GGA-PBE predicts that Ti3VSi4 [Pm, #6] (at 15 gigapascals) has a D(E) averaged from about 0.2 eV below to about 0.2 eV above E_F of 0.501 states/eV per atom.

PBE+D3(BJ) predicts that ordered InSe0.625S0.375 [P3m1, #156] (shear strain of +0.75% between the [1-100] and [11-20] directions) has a computed lowest direct bandgap of 0.454 eV.

When unstrained GaP (zincblende, F-43m) is measured, the band gap is 2.25 eV (300 K). GW (G₀W₀@PBE) gives GaP (gallium(III) phosphide) [R-3m, #166] (+1% (11-20) biaxial strain) a computed E_gap of 1.16 eV.

GGA-PBE predicts that TaNb3C2N2 [Pmm2] has a first-shell C bond distance (max.) of 2.228 Å.

GGA-PBEsol gives KBiHf2O6 [I-42m, #121] a hole eff. mass (directional harmonic avg.) of 1.494 m_e.

PBE0@PBE gives α-tin(II) pyrophosphate a computed E_gap of 4.96 eV.

r²SCAN gives MgZn2S3 [Cc, #9] a computed E_gap of 3.13 eV.

GGA-PBEsol predicts that TiAg3Al8 [C222, #21] has a cell volume per atom of 17.5 Å³/atom.

HSE06@PBE gives Li2NbSbO6 [R-3, #148] a computed E_gap of 4.44 eV.

PBE+D3(BJ) predicts that cotunnite-type barium hydride has a computed E_gap of 2.83 eV.

MACE-MPA-0 (machine-learned potential) gives TiBiSc2O6 [R32, #155] a ΔH_f of -2.76 eV/atom.

GFN1-xTB (tight binding) predicts that ordered Sn0.5Ge0.5 [P63/mmc, #194] has a θ_D from the mean sound velocity of 265.4 K.

Experiment gives AlN (P63mc) a volume of 10.43 Å³/atom (diffraction). PET-MAD-S 1.6 (machine-learned potential) predicts that AlN (aluminum nitride) [P-6m2, #187] has a cell volume per atom of 8.6 Å³/atom.

MACE-MPA-0 (machine-learned potential) gives Cs2LiBiBr6 [Fm-3m, #225] (uniaxial strain ε = -1% along [111]) a cell volume per atom of 36.6 Å³/atom.

PET-OMat-S (machine-learned potential) predicts that TaW2Mo2C5 [P3m1] (P3m1 order with 17% unlike pairs) has a ΔH_f of -0.22 eV/atom.

PBE+D3(BJ) predicts that NbMo2WS8 [P-6m2, #187] (remark: doubtful) has a D(E) averaged from about 0.4 eV below to about 0.4 eV above E_F of 0.189 states/eV per atom.

GGA-PBE gives Ba2RuSnO6 [Fm-3m, #225] a magnetization M of 0.21 μB per atom.

r²SCAN gives NbW2MoTe8 [P3m1, #156] (at 4 gigapascals) a D(E) averaged from about 0.4 eV below to about 0.4 eV above E_F of 0.248 states/eV per atom.

SCAN gives CoSi (cobalt monosilicide) [P63/mmc, #194] a D(E) averaged from about 0.2 eV below to about 0.2 eV above E_F of 0.475 states/eV per atom and a Fermi velocity averaged over the Fermi surface of 5.747 10⁵ m/s.

GGA-PBE predicts that RbCu4S3 [P4/mmm, #123] has a ΔH_f of -0.48 eV/atom.

GGA-PBE predicts that ScSnSe2I [I-4m2, #119] has a cell volume per atom of 34.2 Å³/atom.

rSCAN gives WMoN2 [P63/mmc] (-0.8% biaxial strain in the (0001) plane) a computed E_gap of 0.00 eV.

r²SCAN predicts that HfC (hafnium monocarbide) [P3m1, #156] has a cell volume per atom of 15.7 Å³/atom.

PBE+D3 predicts that Al2PN [P-4m2, #115] (remark: doubtful) has a D(E) averaged from about 0.2 eV below to about 0.2 eV above E_F of 0.081 states/eV per atom.

SevenNet-l3i5 (machine-learned potential) gives MoTi2Cr2N5 [R3m] (remark: without LO-TO splitting) a highest Γ-point phonon frequency of 604 cm⁻¹.

GGA-PBE predicts that Tb2MnAl12 [P4/nbm, #125] has a unit-cell parameter a of 5.897 Å and a unit-cell edge length c of 16.47 Å.

r2SCAN+D3(BJ) predicts that NbWSe4 [P-3m1, #164] has a cell volume per atom of 21.3 Å³/atom.

DFT-LDA gives aragonite calcium carbonate [Pnma, #62] a computed lowest direct bandgap of 3.984 eV.

MACE-MPA-0 (machine-learned potential) gives ScTaPd2Ga2 [Pmc21, #26] a G_H of 43.94 GPa, a Young's modulus (Voigt–Reuss–Hill average) of 119.0 GPa, a Voigt-Reuss-Hill Poisson ratio ν_VRH of 0.354, a longitudinal sound velocity v_l (polycrystalline) of 4.503 km s⁻¹, an isotropic aggregate V_S of 2.139 km s⁻¹ and a θ_D from the mean sound velocity of 280.5 K.

GGA-PBEsol gives HfSiC2 [P3m1, #156] (uniaxial strain ε = -2% along [0001]) a cell volume per atom of 12.9 Å³/atom.

GGA-PBEsol gives ordered In0.5Al0.5N [P3m1, #156] a unit-cell parameter a of 3.315 Å, a unit-cell edge length c of 10.85 Å, a mass per unit volume of 5.459 g/cm³ and a nearest-neighbor distance averaged over all atoms of 1.972 Å.

RPBE gives Co2Cu [P-3m1] (remark: doubtful: it includes the strain energy of another functional's geometry) a ΔH_f of 0.08 eV/atom.